DFT results

[r2SCAN] CsAsP₂O₇ [C2]: incompressibility = 31 GPa
[r2SCAN] Gd2AsO2 [Cmce]: incompressibility = 63 GPa
[r²SCAN+rVV10] PrNaS₂ [P4/mmm]: incompressibility = 67 GPa
[r2SCAN] Li2MgB4H [R-3m]: incompressibility = 95 GPa
[r2SCAN] ZrSc₃N₄ [Pm3̄m]: incompressibility = 229 GPa
[r2SCAN] MgBeGeB5 [Cmce]: incompressibility = 139 GPa
[r²SCAN+rVV10] InCsO₂ [Pna2₁]: incompressibility = 50 GPa
[r²SCAN+U] Be₂CuO₃ [P4₂/mmc]: incompressibility = 204 GPa
[r2SCAN] Al₆ZrSc [Fm3̄m]: incompressibility = 102 GPa
[r2SCAN] calcium telluride [P6₃/mmc]: incompressibility = 31 GPa [observed: CaTe (Fm-3m): bulk modulus = 42 GPa (powder)]
[r²SCAN+U] iron(II) aluminate [I4₁/amd]: incompressibility = 206 GPa [observed: FeAl2O4 (hercynite spinel): bulk modulus = 210.3 GPa (adiabatic)]
[r2SCAN] thorium monosulfide [P6₃/mmc]: incompressibility = 105 GPa [observed: ThS (NaCl type, Fm-3m): bulk modulus = 145 GPa (isothermal, average of Murnaghan and Birch fits, high-pressure synchrotron XRD)]
[r2SCAN] YSb₃S₆ [Pmn2₁]: incompressibility = 23 GPa
[r²SCAN+rVV10] AlSi₃C₃N [R3m]: incompressibility = 223 GPa
[r²SCAN+rVV10] praseodymium oxysulfide [I4/mmm]: incompressibility = 84 GPa
[r2SCAN] LiCuMn5Te8 [P-42m]: incompressibility = 25 GPa
[r²SCAN+rVV10] Zn7CoTe8 [Pmm2]: incompressibility = 52 GPa
[r2SCAN] SnHgCu₂Te₄ [I4̄2m]: incompressibility = 49 GPa
[r2SCAN] Co₂FeTi [Fm3̄m]: incompressibility = 180 GPa
[PBEsol] calcium gallate [P2₁2₁2₁]: incompressibility = 111 GPa
[r2SCAN] AlSi₄C₄N [Cmc2₁]: incompressibility = 224 GPa
[r²SCAN+rVV10] Sc10O6Se9 [P-1]: incompressibility = 89 GPa
[r²SCAN+U] Ta₃HfCu₃O₁₁ [Cc]: incompressibility = 203 GPa
[r2SCAN] NiFeV₂Ge₂ [P4̄m2]: incompressibility = 187 GPa